Calculated properties

formula, space group, system, method, result, experimental value
MnCoPd2, Pmmm, -1.2% biaxial strain in the (100) plane, GGA-PBEsol, density of states within about 0.2 eV of the Fermi level 0.862 states/eV per atom; mean Fermi velocity 2.933 10⁵ m/s; spin polarisation near the Fermi level -62.31 %; largest spin moment on one atom 3.711 μB, -
Pt2CuAl6 intermetallic, No. 139, ε_biax = -0.75% in the (001) plane, GGA-PBE, "density of states within about 0.2 eV of the Fermi level 0.362 states/eV per atom; energy relative to the unstrained cell 0.756 meV/atom; mean in-plane stress, positive in tension -1.046 GPa", -
TiTaSiGe, Pmmm, -1% biaxial strain in the (001) plane, TPSS, density of states within about 0.2 eV of the Fermi level 0.464 states/eV per atom, -
VSn2S6 (vanadium tin sulfide), No. 164, pressurized to 3 GPa, LDA, density of states within about 0.2 eV of the Fermi level 0.304 states/eV per atom; spin polarisation near the Fermi level 75.17 %; largest spin moment on one atom 1.072 μB, -
NbRuCoAl intermetallic, No. 99, -, GGA-PBEsol, density of states within about 0.2 eV of the Fermi level 0.715 states/eV per atom; mean Fermi velocity 2.923 10⁵ m/s; shear modulus (Hill average) 78.87 GPa; Young's modulus (Hill average) 211.0 GPa; elastic constant C11 286.9 GPa; elastic constant C12 187.7 GPa, -
rock-salt LaTe, Fm-3m, -, GGA-PBEsol, density of states within about 0.2 eV of the Fermi level 0.736 states/eV per atom; mean Fermi velocity 6.047 10⁵ m/s, -
ZnSnN2 (zinc tin nitride), No. 187, -, optB88-vdW, density of states within about 0.2 eV of the Fermi level 0.272 states/eV per atom, -
AlSb (aluminum antimonide), -, "nanosheet, uniaxial strain of -0.75% in the sheet plane, transverse to the shortest primitive vector", GGA-PBEsol, "density of states within about 0.2 eV of the Fermi level 0.481 states/eV per atom; energy relative to the unstrained cell -0.908 meV/atom; uniaxial stress, positive in tension 0.524 N/m", -
bct Sn, No. 139, -, GGA-PBEsol, density of states within about 0.2 eV of the Fermi level 0.546 states/eV per atom; mean Fermi velocity 15.24 10⁵ m/s; shear modulus (Hill average) 13.12 GPa; Young's modulus (Hill average) 36.52 GPa; elastic constant C11 62.09 GPa; elastic constant C12 49.48 GPa, "Sn (I41/amd): shear modulus 18.4 GPa (cast), Young's modulus 50 GPa (293 K, annealed)"
TiNbCu6, Pmm2, -, rSCAN, density of states within about 0.2 eV of the Fermi level 0.484 states/eV per atom, -
Al2Cd3Si3C2, No. 187, pressurized to 3 GPa, r²SCAN+D3(BJ), density of states within about 0.2 eV of the Fermi level 0.395 states/eV per atom, -
rock-salt VN, Fm-3m, -, GGA-PBEsol, density of states within about 0.2 eV of the Fermi level 0.800 states/eV per atom; mean Fermi velocity 4.526 10⁵ m/s; shear modulus (Hill average) 176.9 GPa; Young's modulus (Hill average) 453.2 GPa; elastic constant C11 694.7 GPa; elastic constant C12 169.9 GPa, "shear modulus 159 GPa (isotropic average), Young's modulus 357 GPa (NaCl type); VN (Fm-3m): C11 533 GPa (film, line-focus acoustic microscopy), C12 135 GPa (film, line-focus acoustic microscopy)"
AgCu2Co, P-6m2, -, GGA-PBEsol, density of states within about 0.2 eV of the Fermi level 0.699 states/eV per atom; mean Fermi velocity 4.305 10⁵ m/s; spin polarisation near the Fermi level -51.88 %; largest spin moment on one atom 1.657 μB; Drude plasma energy (mean over directions) 6.544 eV; Drude plasma energy (in the basal plane) 6.617 eV, -
HfTiVN3 (hafnium titanium vanadium nitride), No. 107, -, AM05, density of states within about 0.2 eV of the Fermi level 0.516 states/eV per atom, -
CdI2-type TiTe2, -, at the lattice parameters of HfTe2, optB88-vdW, density of states within about 0.2 eV of the Fermi level 0.445 states/eV per atom; mean Fermi velocity 2.894 10⁵ m/s, -
ordered Sn1.5Ge1.5Pb2, No. 44, -, LAK, density of states within about 0.2 eV of the Fermi level 0.185 states/eV per atom, -